Simulation summary

Q: What does PBE give for AuCuNi2Sn4 (space group #10) (remark: doubtful: it includes the strain energy of another functional's geometry)?
A: The E_f is -0.18 eV per atom.

Q: What does PBE give for marcasite-type ruthenium diantimonide (+1.2% biaxial strain in the (001) plane)?
A: The E(ε) − E(0) is 5.672 meV/atom and the mean in-plane stress (negative in compression) is 3.458 GPa.

Q: What does r²SCAN give for ordered Ge0.125Si0.875 (space group #12) (+1.5% biaxial strain in the (010) plane)?
A: The unit-cell parameter a is 25.70 Å, the unit-cell edge length b is 3.841 Å, the lattice constant c is 6.795 Å, the crystal density is 2.676 g/cm3, the avg. NN distance r_NN is 2.374 Å and the minimum first-shell coordination distance d_min of Ge is 2.396 Å.

Q: What does r²SCAN give for ZnAl2 (space group P-3m1) (-3% biaxial strain in the (0001) plane)?
A: The DOS within ~0.2 eV of E_F is 0.334 states/eV per atom, the average electron speed at the Fermi level is 12.89 10⁵ m/s, the E(ε) − E(0) is 20.90 meV/atom and the mean in-plane stress (negative in compression) is -6.555 GPa.

Task: estimate the MACE-MPA-0 (machine-learned potential) result for BaNi2Sb2Ti (space group #160) (-2% uniaxial strain along [0001]).
Answer: volume 22.8 A^3/atom

Q: What does PBEsol give for Ta2CrC2 (space group R-3m)?
A: The volume is 11.6 A^3/atom.

Q: What does PBEsol give for Pb2SbVO6 (space group Pmm2) (+0.5% uniaxial strain along [010])?
A: The DOS within ~0.2 eV of E_F is 0.306 states/eV per atom, the spin polarisation of the electronic states near the Fermi level is 81.17 %, the highest spin moment of any atom is 1.135 Bohr magnetons, the E(ε) − E(0) is 0.150 meV/atom and the uniaxial normal stress (compression negative) is 0.810 GPa.

Task: estimate the HSE06@PBE result for C6Si5Sn (space group #156).
Answer: calculated band gap E_g 1.58 eV

In the lab, MgO (Fm-3m) shows an electronic permittivity of 3 (from n squared) and a refractive index of 1.736 (visible spectrum).
Q: What does PBE+D3(BJ)-ATM give for B4 magnesium monoxide?
A: The orientationally averaged electronic relative permittivity ε_r,∞ is 3.030, the directionally averaged long-wavelength refractive index is 1.741 and the optical birefringence (extraordinary minus ordinary) is 0.027.

Task: estimate the HSE06@PBE result for Al2Ga3InN6 (space group #8) (+1.5% biaxial strain in the (001) plane).
Answer: calculated band gap E_g 2.73 eV

Task: estimate the PBE+U result for MnO14Si5Sr3 (space group #150).
Answer: unit-cell parameter a 8.261 Å and lattice constant c 5.085 Å

Task: estimate the PBEsol result for orthorhombic calcium dibromide (+2.4% biaxial strain in the (100) plane, other dimensions held) (remark: without LO-TO splitting).
Answer: ω_max(Γ) 197 cm^-1

Q: What does LDA give for ordered Mg0.5Zn0.5Se (space group #74)?
A: The volume is 19.1 A^3/atom.

In experiments on ZnO (P63mc), the volume is 11.80 Å³/atom (diffraction).
Q: What does LDA give for zinc monoxide (ZnO) (space group #129)?
A: The volume is 12.0 A^3/atom.

Q: What does r2SCAN+D4 give for ordered CuS0.5Se0.5 (space group #156) (+1.5% uniaxial strain along [0001])?
A: The DOS within ~0.4 eV of E_F is 0.342 states/eV per atom.

Task: estimate the PBEsol result for AlLa2MnO6 (space group #123) (at 10 GPa) (remark: doubtful).
Answer: total magnetic moment per atom 0.34 Bohr magnetons per atom

In experiments on BC2N (phase not stated), the band gap is 2.0 eV.
Task: estimate the PBEsol result for BC2N (space group Pmm2).
Answer: calculated band gap E_g 1.55 eV

Q: What does PBE give for C2K2Pt (space group #164) (+3% uniaxial strain along [11-20])?
A: The minimum optical phonon frequency ω_min at the Γ point (imaginary modes negative) is 50.20 cm^-1.

Q: What does PBEsol give for NbPb4Sc (space group #97)?
A: The DOS within ~0.2 eV of E_F is 0.705 states/eV per atom.

Q: What does PET-OMAD-S (machine-learned potential) give for Hf3SnO8 (space group Pmm2) (-2% uniaxial strain along [100])?
A: The E(ε) − E(0) is 2.991 meV/atom and the uniaxial normal stress (compression negative) is -4.440 GPa.

Q: What does MACE-MPA-0 (machine-learned potential) give for PtPbCSn (space group P3m1)?
A: The bulk modulus B is 64 GPa.

Task: estimate the PBEsol result for ordered Sn0.25Si0.75 (space group #156) (at 1 GPa) (remark: without LO-TO splitting).
Answer: ω_max(Γ) 466 cm^-1

Task: estimate the PBEsol result for Al6AsSb5 (space group #6).
Answer: calculated band gap E_g 0.67 eV

Experimentally, unstrained Al2O3 (sapphire, R-3c) has a band gap of 9.0 eV.
Q: What does GW (G0W0@PBE) give for aluminum(III) oxide (Al2O3) (space group #148) (-1% uniaxial strain along [0001])?
A: The calculated E_g^dir is 8.639 eV.

Q: What does PBE+D3(BJ) give for InGaO3 (space group R3c)?
A: The direction-averaged hole mass m_h (harmonic mean) is 1.542 mₑ.

Q: What does SevenNet-0 (machine-learned potential) give for NaLa2FeO6 (space group R-3) (+2% biaxial strain in the (11-20) plane)?
A: The E(ε) − E(0) is 1.455 meV/atom and the mean in-plane stress (negative in compression) is 1.363 GPa.

Task: estimate the r²SCAN result for AlGaN2 (space group P3m1) (remark: without LO-TO splitting).
Answer: ω_max(Γ) 723 cm^-1

Task: estimate the SevenNet-0 (machine-learned potential) result for Hf3NbO8 (space group #25).
Answer: bulk modulus B 160 GPa

Q: What does PBEsol give for CrNTi (space group #156)?
A: The stiffness matrix element C33 is 453.2 GPa, the stiffness matrix element C44 is 90.58 GPa, the polarization-averaged intraband plasma energy is 3.916 eV, the ab-plane unscreened plasma frequency is 3.877 eV, the Drude ħω_p (c-axis component) is 3.994 eV and the direction-averaged ρλ is 12.61 10⁻¹⁶ Ω m².

When unstrained WMoS4 (alloy, P63/mmc) is measured, the band gap is 1.4 eV (photoluminescence at ambient conditions).
Task: estimate the HSE06@PBE result for WMoS4 (space group P-6m2) (+1.5% biaxial strain in the (0001) plane).
Answer: calculated band gap E_g 1.26 eV

Q: What does r2SCAN+rVV10 give for MgO2Sn (space group #74)?
A: The calculated band gap E_g is 1.94 eV.

Q: What does PBE give for GeNiPtSi (space group #6) (+2.4% biaxial strain in the (001) plane, other dimensions held)?
A: The DOS within ~0.2 eV of E_F is 0.366 states/eV per atom, the E(ε) − E(0) is 16.94 meV/atom and the mean in-plane stress (negative in compression) is 7.380 GPa.